| crystal | space group | theory | volume per atom [Å³/atom] | measured |
|---|---|---|---|---|
| monoclinic Ba₄I₇Cl | Pm, monoclinic | r2SCAN meta-GGA | 41 | - |
| SnGe7Se5Te3 | Pm | rev-vdW-DF2 | 26 | - |
| CdI2-type FeBr₂ | - | rev-vdW-DF2 | 24 | volume = 25.63 Å³/atom (293 K, diffraction) |
| orthorhombic Cd₅SSe₄ | Imm2, orthorhombic | r2SCAN meta-GGA | 28 | - |
| rhombohedral AlNbN₂ | R3̄m, rhombohedral | DFT-LDA | 9 | - |
| HfTi2CN2 | I4mm | PET-OMat-S (machine-learned potential) | 11 | - |
| cubic ScIn₃N₄ | Pm3̄m, cubic | GGA-PBE | 13 | - |
| orthorhombic GaAl₂AsSb₂ | Imm2, orthorhombic | MACE-MPA-0 (machine-learned potential) | 28 | - |
| CoCuAl | F-43m | GGA-PBEsol | 14 | - |
| monoclinic AlIn₇P₃As₂Sb₃ | Pm, monoclinic | r2SCAN meta-GGA | 29 | - |
| monoclinic TlBS₃ | P2₁/c, monoclinic | GGA-PBEsol | 21 | volume = 21.44 Å³/atom (diffraction) |
| orthorhombic Sb₂SeSI₂ | Pmc2₁, orthorhombic | PBE+D3(BJ) | 30 | - |
| monoclinic In₂SbAs | Cm, monoclinic | GGA-PBEsol | 31 | - |
| monoclinic MgZn₂Si₂GeP₆ | Cm, monoclinic | r2SCAN meta-GGA | 20 | - |
| trigonal Mg₄H₂O₅ | P3̄m1, trigonal | PBE+D3(BJ) | 9 | - |
| zincblende SiGe | F4̄3m, cubic | GFN1-xTB (tight binding) | 23 | - |
| SrGaGeH | P3m1 | r2SCAN meta-GGA | 19 | - |
| monoclinic Co₃FeNi₂P₄ | Pm, monoclinic | GGA-PBE | 12 | - |
| monoclinic Al₂InGaP₄ | Pm, monoclinic | GGA-PBEsol | 22 | - |
| Rh3Te2 | Cmcm | GGA-PBEsol | 18 | volume = 17.70 Å³/atom (diffraction) |
| alpha-cristobalite SiO₂ | - | GGA-PBEsol | 15 | volume = 14.11 Å³/atom (10 K, diffraction) |
| TaN | P-62m | PET-MAD-S 1.6 (machine-learned potential) | 11 | volume = 11.34 Å³/atom (diffraction) |
| monoclinic MgLa₆In | Cm, monoclinic | GGA-PBE | 34 | - |
| Ge3SnSi2N8 | C2 | GGA-PBEsol | 11 | - |